Simulation summary

BEEF-vdW run on YPd5S (P4/mmm) finished: cell volume per atom = 17.3 Å3/atom
r2SCAN meta-GGA run on 2H delafossite AlCuO2, ε_biax = +1% in the (10-10) plane finished: cell volume per atom = 10.0 Å3/atom [expt.: unstrained AlCuO2 (P63/mmc): volume = 9.99 Å³/atom (diffraction)]
r2SCAN meta-GGA run on ZnPb4S4Te (I4/m) finished: cell volume per atom = 26.3 Å3/atom
r2SCAN meta-GGA run on InAu6Ca2 (Fm-3m) finished: cell volume per atom = 22.7 Å3/atom
DFT (PBEsol) run on Sn4Ga3AlO14 (P1) finished: cell volume per atom = 13.5 Å3/atom
DFT (PBEsol) run on In2CuCo2 (I4/mmm) finished: cell volume per atom = 14.6 Å3/atom
DFT (PBEsol) run on Al3Ni2Mn (P4/mmm) finished: cell volume per atom = 12.0 Å3/atom
DFT (PBEsol) run on PuF3 (P63/m) finished: cell volume per atom = 15.0 Å3/atom
PET-MAD-S 1.6+D3(BJ) (machine-learned potential) run on KAsHf2O6 (Amm2), at 6 GPa finished: cell volume per atom = 13.3 Å3/atom
MACE-MPA-0 (machine-learned potential) run on Sr2RuAlO6 (Fm-3m), -1% biaxial strain in the (001) plane (remark: not the ground state) finished: cell volume per atom = 11.7 Å3/atom
MACE-MPA-0 (machine-learned potential) run on BaPr2Sc2O7 (I4/mmm) finished: cell volume per atom = 14.6 Å3/atom
HSE06 hybrid DFT run on CdLiCsSe2 (P2/m) finished: cell volume per atom = 29.3 Å3/atom
HSE06 hybrid DFT run on TiNaSe4 (P21/c), ε_biax = +1% in the (010) plane finished: cell volume per atom = 25.5 Å3/atom [expt.: unstrained TiNaSe4 (P21/c): volume = 23.86 Å³/atom (diffraction)]
r2SCAN meta-GGA run on Re3PtS4Te4 (R3m) finished: cell volume per atom = 23.4 Å3/atom
vdW-DF-cx run on BaScP2O8 (P-3m1) finished: cell volume per atom = 14.8 Å3/atom
r2SCAN meta-GGA run on Pt3V2 (Immm), ε_biax = -1.5% in the (100) plane finished: cell volume per atom = 14.0 Å3/atom
DFT-LDA run on RhHfLiGe (F-43m) finished: cell volume per atom = 14.3 Å3/atom
DFT (PBEsol) run on VZrHf2N4 (Pmmm), at 6 GPa (remark: doubtful: the run may have ended in a false, metastable or unconverged electronic or spin state) finished: cell volume per atom = 10.6 Å3/atom
r²SCAN-L run on L10 PtNi (P4/mmm), ε_biax = -1.2% in the (100) plane finished: cell volume per atom = 13.2 Å3/atom
DFT (PBEsol) run on Ni4Co3Hf2 (C2/m) finished: cell volume per atom = 12.2 Å3/atom
HSE06+D3 run on C2H6Hg2O6Te2 (C2/c), at 6 GPa finished: cell volume per atom = 10.4 Å3/atom
BEEF-vdW run on Ni2Fe (P-3m1) finished: cell volume per atom = 11.3 Å3/atom
HSE06+D3 run on BTe (Fmm2) finished: cell volume per atom = 20.8 Å3/atom
r2SCAN meta-GGA run on Al4CN2Se (I-42m) finished: cell volume per atom = 13.1 Å3/atom